Computed values

Pt₃IrSi₄ (Pm, monoclinic), Zn incorporated on the Si sublattice (site 4 of 4), 1 of 16 replaced; PET-OMat-S (machine-learned potential); ΔE_sub: 0.5 eV
In4Ga2As2PSb3 (C2); WC; theoretical bandgap: 0.0 eV
ordered In₀.₅Ga₀.₅Sb, (11-20)-oriented slab, ≈9 Å thick, Sb → P substitution at the outermost Sb sites; HSE06@PBE; ionization potential: 5.2 eV
A15 W, (111) surface plane, 5.5 Å thin film; PBE; near-Fermi-level density of states (DOS, window half-width ≈ 0.2 eV): 1.069 states/eV per atom
FeRh, (110) film, about 10 Å thick; PBEsol; E_vac − EF: 4.9 eV
Si, (111) surface plane, 15.8 Å thick hydrogen-passivated film; PBEsol; ionization potential: 4.7 eV
ordered PtGe₀.₅Si₀.₅ (Pmma, orthorhombic); LDA; near-Fermi-level density of states (DOS, window half-width ≈ 0.2 eV): 0.168 states/eV per atom
GaAlN2 (Pmc21), (010) surface, 5.5 Å film; MACE-MPA-0 (machine-learned potential); surface energy σ: 1.5 J/m2
Sn₆S₃SeTe₂ (P-1, triclinic), neutral antisite Se on the S sublattice (site 2 of 2), 24-atom supercell, elemental reference states; r2SCAN (remark: doubtful: it includes the strain energy of another functional's geometry); formation enthalpy: 0.2 eV
Zn₃CdMg₂Se₆ (P31m, trigonal); PBE+D3(BJ)+U; electron band mass: 0.14 m0
Al₄GaP₂Sb₃ (R3m, rhombohedral); PBEsol; elastic Debye temperature θD: 331.0 K
LiIO₃ (P6₃, hexagonal), W incorporated on the I sublattice, 1 of 6 replaced; HSE06; theoretical width of the largest electronic gap close to EF: 4.250 eV; theoretical HOMO-LUMO gap: 0.000 eV; total magnetization of the cell: 1 Bohr magnetons; maximum atom-resolved spin moment: 0.206 Bohr magnetons; vs measured: undoped LiIO3 (P63): band gap 4.0 eV (room-temperature experimental gap)